Simulation summary

According to LDA, G-phase MnAl12 has a DOS within ~0.4 eV of EF of 0.298 states/eV per atom.
At the revPBE level, Sr3CdFe2O6 (C2/m) shows a calculated band gap Eg of 0.0 eV.
At the PBE level, Cu3In2AlO6 (C2/m, monoclinic) shows a θD^el of 399.0 K.
According to PBE0@PBE, a freestanding sheet of 1T-HfS2 (P-3m1, trigonal) (N = 3 layers) has a valence band maximum below the vacuum level of 7.3 eV.
According to HSE06@PBE, a (100)-oriented polar orthorhombic ZrO2 surface (5.3 Å thick film) has a valence band maximum below the vacuum level of 8.5 eV.
At the PBE level, Nb_{Y}⁰ in YNbC2 (R-3m, rhombohedral) (28-site supercell) shows a DOS within ~0.4 eV of EF of 0.238 states/eV per atom.
At the LAK level, a (100)-oriented GeSiO4 surface (P2_1, monoclinic) (4.4 Å thick film) (remark: doubtful: it includes the strain energy of another functional's geometry) shows a specific surface energy of 0.6 J m⁻².
At the r2SCAN level, Fe5Co2MnPtNi (Pm) shows a net spin moment of 2.2 Bohr magnetons per atom.
At the PBE level, a (010)-oriented Ba3Cd2Sb4 surface (C2/m, monoclinic) (7.4 Å thick film) shows a mean nearest-neighbor separation of 3.031 Å, a film thickness measured between the outermost atomic centers of 5.462 Å and a shortest interatomic contact of 2.789 Å.
At the r2SCAN+rVV10 level, a freestanding sheet of Zr3Se2S4 (P-1, triclinic) (number of layers: 1) shows a conduction band minimum below the vacuum level of 5.2 eV.
At the WC level, a (001)-oriented rock-salt NiH surface (5.6 Å thick film) (remark: doubtful: it includes the strain energy of another functional's geometry) shows a specific surface energy of 1.6 J m⁻².
When Ni3Pt (Pm-3m) is measured, a = 3.646 Å (295 K). At the PBE level, L12 Ni3Pt (Pm-3m, cubic) shows a unit cell dimension a of 3.654 Å, a ρ of 12.63 g cm⁻³, a mean nearest-neighbor separation of 2.584 Å and a shortest interatomic contact of 2.584 Å.
According to PW91, the (11-20) surface of wurtzite InN (P63mc) (5.4 Å film) has a valence band maximum below the vacuum level of 5.3 eV.
According to PBEsol, W_{Ir}⁰ in NbWIr2O8 (Cmmm, orthorhombic) (24-atom cell, μi = μi(pure element)) has an E_f of -2.5 eV.
According to HSE06@PBE, a (11-20)-oriented InAlN2 surface (P3m1, trigonal) (8.3 Å thick film) has a conduction band minimum below the vacuum level of 4.2 eV.
At the MACE-MPA-0 (machine-learned potential) level, V_{Bi}⁰ in KMgBi (P4/nmm, tetragonal) (24-atom cell, μi = μi(pure element)) shows an E_f of 2.5 eV.
At the MACE-MPA-0 (machine-learned potential) level, InBP2 (P3m1, trigonal) shows a volume of 18 Å^3/atom.
Measurements on CuI (F-43m) find an ionisation energy of 5.2 eV. According to PBE+D3(BJ), a freestanding sheet of CuI (P3m1, trigonal) (N = 3 layers) has a valence band maximum below the vacuum level of 4.7 eV.
At the PBE level, a (11-20)-oriented Sn2CGe surface (R3m, rhombohedral) (5.8 Å thick film) (remark: doubtful: it includes the strain energy of another functional's geometry) shows a specific surface energy of 0.3 J m⁻².
At the PBEsol level, Cd2Mg3Hg5S8TeSe (Pm, monoclinic) shows a volume of 26 Å^3/atom.
At the HSE06@PBE level, a sheet of HfZrSe4 (P21/m) (1 layer) shows a conduction band minimum below the vacuum level of 4.7 eV.
According to PBE+D3, the (010) surface of SrCa3O4 (C2/m) (5.2 Å film) (remark: doubtful: it includes the strain energy of another functional's geometry) has a specific surface energy of 1.8 J m⁻².
At the PBE level, a (100)-oriented surface of VO2(R) (11.3 Å thick film) shows a net spin moment of 0.3 Bohr magnetons per atom.
According to rSCAN, a (0001)-oriented alpha-Co surface (12.1 Å thick film) has a DOS within ~0.2 eV of EF of 0.566 states/eV per atom, a spin polarisation near the Fermi level of -54.37 % and a maximum spin magnetic moment on a single atom of 1.975 μB.
At the PBEsol level, a (11-20)-oriented TaNbN2 surface (P-6m2, hexagonal) (4.4 Å thick film) shows a mean nearest-neighbor separation of 2.094 Å, a film thickness measured between the outermost atomic centers of 2.776 Å and a shortest interatomic contact of 2.038 Å.
According to r2SCAN, Nb_{Zr} (site 2 of 2) in Zr3SiO8 (Cmmm, orthorhombic) (substitution level 1/6) has a total spin magnetic moment of the cell of 1 μB and a maximum spin magnetic moment on a single atom of 0.730 μB.
According to RPBE+D3, a freestanding sheet of BiSbSeTe2 (R3m, rhombohedral) (number of layers: 1) has a cleavage energy Ecl of 0.3 J m⁻².
At the PBE+D3(BJ) level, Bi3SbO4Br4 (I4mm, tetragonal) shows a volume of 21 Å^3/atom.
According to PBEsol, Li_{Nb}⁰ in Li2TaNbO6 (R3, rhombohedral) (40-site supercell) has a total spin magnetic moment of the cell of 4 μB and a maximum spin magnetic moment on a single atom of 0.726 μB.
At the HSE06@PBE level, Al6As3SbP2 (Cm, monoclinic) shows a calculated direct band gap of 1.868 eV.
According to PBEsol, the (001) surface of Ti2SnGeO8 (Immm) (9.8 Å film) has a calculated direct band gap of 1.378 eV.
At the WC level, a film with its surfaces parallel to the (001) planes of IrCoSi2 (approximately 9 Å thick, with Pd on the outermost Ir sites) shows a DOS within ~0.2 eV of EF of 0.454 states/eV per atom.